compound; space group; case; measured; functional; remark; atomic volume [Å^3/atom]
BaAlSnH; P3m1; -; -; HSE06; -; 24
trigonal CdZn₂BiSb; P3m1; SL with (m, n) = (3, 3); -; PBEsol; -; 24
Ga2Se2Te; I41md; -; volume = 28.26 Å³/atom (diffraction); SevenNet-0 (machine-learned potential); -; 31
orthorhombic Cr₅Ge; Cmmm; -; -; PBEsol; -; 11
hexagonal ScAlTe₂; P-6m2; SL with (m, n) = (2, 2); -; HSE06; -; 27
Zn4S2TeSe; P2221; 2 + 2 superlattice; -; HSE06; -; 23
rhombohedral ordered Sn₀.₅Ge₀.₅Se₀.₅Te₀.₅; R3m; -; -; r2SCAN; -; 28
cubic LaAu₄In; F-43m; -; -; r2SCAN; -; 21
orthorhombic NbWC₂; Pmc2₁; SL with (m, n) = (4, 4); -; PET-OMat-S (machine-learned potential); -; 11
Bi2O3; P-3m1; -; Bi2O3 (P-421c): volume = 16.91 Å³/atom (diffraction); r2SCAN; -; 15
monoclinic MgCdScN; P2/c; SL with (m, n) = (2, 2); -; PBEsol; -; 18
rutile-type calcium bromide; P4₂/mnm; -; CaBr2 (Pnnm): volume = 32.74 Å³/atom (diffraction); LDA; -; 31
MnCoPt2; P4/mmm; -; -; PBEsol; not the ground state; 13
tetragonal NbMoN; P4/nmm; -; -; PBEsol; -; 12
MgAgP; P4/nmm; -; -; PBEsol; -; 17
orthorhombic ordered PtPdNiAl₀.₅Ga₀.₅; Pmmm; SL with (m, n) = (1, 1); -; r2SCAN; doubtful; 14
MgZnC; P4/nmm; 1 + 1 superlattice; -; PBEsol; -; 12
tetragonal Ta₂MoFe; P4/mmm; -; -; MACE-MPA-0 (machine-learned potential); -; 16
Ag3Au3Sn2; Pmm2; 1 + 1 superlattice; -; r2SCAN; -; 19
Mg3Cd3SeSTe4; Cm; 2 + 2 superlattice; -; HSE06; -; 31
orthorhombic HfBiSb; Pma2; SL with (m, n) = (2, 2); -; PBEsol; -; 25
CuAl5; P4/mmm; -; -; r2SCAN; -; 15
rhombohedral ScInO₃; R3c; -; -; MACE-MPA-0 (machine-learned potential); -; 13
A15 trichromium silicide; -; -; volume = 11.81 Å³/atom (diffraction); r2SCAN; -; 11